{"compound": "GaIn2Se3", "space_group": "No. 12", "system": "(001) biaxial strain, ε = -4.5%", "method": "PET-OMat-S+D3(BJ) (machine-learned potential)", "E(ε) − E(0) [meV/atom]": 18.81, "mean in-plane stress σ∥ (positive = tensile) [GPa]": -2.719}
{"compound": "NbCrCSi", "space_group": "No. 160", "system": "(0001) biaxial strain, ε = -2.4%", "method": "DFT (PBE)", "computed electronic band gap [eV]": 0.00}
{"compound": "SnHfS4", "space_group": "No. 166", "method": "DFT-LDA", "remark": "doubtful: it includes the strain energy of another functional's geometry", "formation enthalpy [eV per atom]": -0.80}
{"compound": "ordered AlP0.5As0.5", "space_group": "No. 115", "system": "applied [100]–[001] shear of +3%", "method": "PBE0", "computed electronic band gap [eV]": 2.63}
{"compound": "SnCuO2", "space_group": "No. 129", "method": "DFT (PBEsol)", "DOS within ~0.2 eV of EF [states/eV per atom]": 0.373}
{"compound": "wurtzite AlP", "method": "SCAN", "computed electronic band gap [eV]": 2.30, "experimental value": "AlP (zinc blende, F-43m): band gap = 2.43 eV (298 K)"}
{"compound": "MnSrSb2", "space_group": "No. 119", "system": "8 GPa", "method": "DFT (r2SCAN)", "volume [Å³ per atom]": 24.6}
{"compound": "CoCu3", "space_group": "Pm-3m", "method": "DFT (PBE)", "formation enthalpy [eV per atom]": 0.18}
{"compound": "TiBiO3", "space_group": "No. 160", "method": "DFT (PBE)", "DOS within ~0.2 eV of EF [states/eV per atom]": 0.666}
{"compound": "Bi2Pd4ZrCa", "space_group": "No. 166", "system": "8 GPa", "method": "vdW-DF-cx", "DOS within ~0.2 eV of EF [states/eV per atom]": 0.257}
{"compound": "Tl2TeO3", "space_group": "No. 12", "method": "SevenNet-l3i5 (machine-learned potential)", "remark": "without LO-TO splitting", "highest phonon wavenumber at q = 0 (without LO–TO splitting) [cm-1]": 698}
{"compound": "MgO", "method": "DFT (PBE)", "G_VRH [GPa]": 118.0, "E_VRH [GPa]": 280.5, "energy difference ΔE with respect to the wurtzite phase [meV/atom]": -69.88, "Poisson's ratio (Voigt–Reuss–Hill average)": 0.189, "longitudinal acoustic velocity (polycrystalline average) [km/s]": 9.399, "experimental value": "shear modulus = 130.8 GPa (periclase, 298 K), Young's modulus = 300 GPa (298 K), Poisson's ratio = 0.18 (295 K, Voigt-Reuss-Hill average of measured elastic constants), longitudinal speed of sound = 9.692 km/s (periclase, single crystal, 298 K, isotropic average from single-crystal data)"}
{"compound": "HfAl2PbO6", "space_group": "No. 123", "method": "SCAN", "electron effective mass [m_e]": 0.52}
{"compound": "Co", "space_group": "Fm-3m", "method": "DFT-LDA", "total magnetic moment per atom [μB per atom]": 1.51, "experimental value": "saturation moment per atom = 1.7 μB (close-packed cubic)"}
{"compound": "ordered Al0.5Ga0.5As", "space_group": "No. 8", "method": "PET-MAD-S 1.6 (machine-learned potential)", "volume [Å³ per atom]": 22.9}
{"compound": "ordered AlP0.125As0.875", "space_group": "No. 6", "method": "hybrid DFT (HSE06)", "computed electronic band gap [eV]": 2.10}